Calculated properties

a trigonal InSiS<sub>3</sub>(0001) slab (P-31m, no. 162) (terminated by 3 S, with Si beneath, from the bulk band edges) was studied in HSE06, where its ionization energy equals 6.70 eV.

Within r2SCAN, the dilute limit of Si doping in cubic antiperovskite manganese copper nitride (remark: it replaces Cu; with a chemical potential of 0.0 eV for the replaced atom) is found to have a solution energy E<sub>sol</sub> (elemental solute reference) of 0.04 eV.

The Se vacancy in monoclinic Sr<sub>2</sub>Si<sub>2</sub>Se<sub>5</sub> (P2<sub>1</sub>/c, no. 14) (Wyckoff position 4e at (0.09, 0.08, 0.94)) was studied in r2SCAN+rVV10 with HSE06 band edges (remark: further charges may be stable), where its ε(+2/0) − E<sub>v</sub> equals 0.67 eV, its E<sub>c</sub> − ε(+2/0) equals 2.18 eV, its ε(0/−1) − E<sub>v</sub> equals 2.32 eV, its E<sub>c</sub> − ε(0/−1) equals 0.53 eV, its ε(−1/−2) − E<sub>v</sub> equals 2.38 eV and its E<sub>c</sub> − ε(−1/−2) equals 0.47 eV.

Within r2SCAN, an orthorhombic HoNiGe<sub>2</sub>(001) slab (Cmcm, no. 63) (HoNiGe<sub>2</sub>-terminated, with HoNiGe<sub>2</sub> beneath) is found to have a tensile surface stress τ averaged over in-plane directions of 2.5 N/m.

Within r2SCAN+rVV10, the (100) surface of monoclinic HfTe<sub>3</sub> (hafnium tritelluride) (P2<sub>1</sub>/m, no. 11) (Te-terminated, with Te and Hf beneath) is found to have an E<sub>surf</sub> of 0.33 J m-2.

Li at the Cd position in orthorhombic NaCdAs (Pnma, no. 62) (at the chemical potential limit most favorable to the defect) was studied in r2SCAN with HSE06 band edges, where its defect formation enthalpy with the Fermi energy at midgap equals 0.05 eV.

Mg vacancy in normal spinel Mg2TiO4 (Fd-3m) was studied in r2SCAN with HSE06 band edges, where its ε(−1/−2) − E<sub>v</sub> equals 1.92 eV and its E<sub>c</sub> − ε(−1/−2) equals 4.38 eV.

S at the Cl position in orthorhombic Sm(SeO<sub>3</sub>)Cl (Pnma, no. 62) (chemical potential limit: equilibrium with host decomposition phases) was studied in r2SCAN with HSE06 band edges, where its defect formation energy at the valence band maximum (q = +2) equals 0.70 eV, its defect formation energy at the valence band maximum (q = +1) equals 2.52 eV, its defect formation energy at the valence band maximum (q = 0) equals 4.37 eV and its defect formation energy at the valence band maximum (q = -1) equals 6.96 eV.

Within r2SCAN, a tetragonal Fe<sub>3</sub>Co<sub>4</sub>Si(114) slab (I4/mmm, no. 139) (Fe<sub>3</sub>Co<sub>4</sub>Si-terminated, with Fe<sub>3</sub>Co<sub>4</sub>Si beneath) is found to have a vertical relaxation of surface cobalt (negative towards the centre of the slab) of -0.09 Å, a vertical relaxation of surface iron (negative towards the centre of the slab) of 0.01 Å and a vertical relaxation of surface silicon (negative towards the centre of the slab) of -0.03 Å.

Within r2SCAN with HSE06 band edges, an interstitial H atom in chalcopyrite magnesium germanium phosphide is found to have an ε(+1/−1) − E<sub>v</sub> of 1.49 eV and an E<sub>c</sub> − ε(+1/−1) of 0.61 eV.

Within r2SCAN+rVV10, a random solid solution of (Sb<sub>0.75</sub>Rh<sub>0.25</sub>)<sub>2</sub>Se<sub>3</sub> (Pnma, no. 62) (remark: The cell didn't keep the structure that is given, since its atoms moved up to 1.2 Å from their sites, so its values are those of a distorted form) is found to have a volume per atom of 25.6 A^3/atom.

a β1-trinickel silicide(110) slab (terminated by half a layer of NiSi, with 2 Ni beneath) was studied in r2SCAN, where its work function Φ equals 4.78 eV.

CdI2-type zirconium ditelluride was studied in r2SCAN+rVV10, where its E<sub>form</sub> equals -1.06 eV atom⁻¹. When it is measured, the formation enthalpy is -294.1 kJ/mol (powder, 298.15 K, fluorine combustion calorimetry).

a monoclinic YMg<sub>11</sub>Pd(010) slab (C2/m, no. 12) (terminated by 2 Mg, with 2 Mg and YMgPd beneath) was studied in r2SCAN, where its work function Φ equals 3.53 eV.

S at the Br position in rhombohedral InBr<sub>3</sub> (indium(III) bromide) (R-3, no. 148) was studied in r2SCAN+rVV10 with HSE06 band edges, where its ε(+3/+1) − E<sub>v</sub> equals 0.50 eV, its E<sub>c</sub> − ε(+3/+1) equals 3.30 eV, its ε(+1/0) − E<sub>v</sub> equals 1.21 eV, its E<sub>c</sub> − ε(+1/0) equals 2.60 eV, its ε(0/−1) − E<sub>v</sub> equals 1.86 eV and its E<sub>c</sub> − ε(0/−1) equals 1.94 eV.

Within r2SCAN+rVV10 with HSE06 band edges, an As self-interstitial in cubic In<sub>3</sub>AlAs<sub>4</sub> (P-43m, no. 215) (remark: further charges may be stable) is found to have a ZPL of the conduction-band-to-defect transition (initial charge state +3) of 0.75 eV, a lattice relaxation energy for electron capture by the +3 charge state of 0.45 eV, an average phonon energy for electron capture in charge state +3 of 13 meV, a Huang–Rhys factor (lower bound) for electron capture in the +3 charge state of 33.9 and a classical electron capture barrier ΔE<sub>b</sub> (initial charge +3) of 0.05 eV.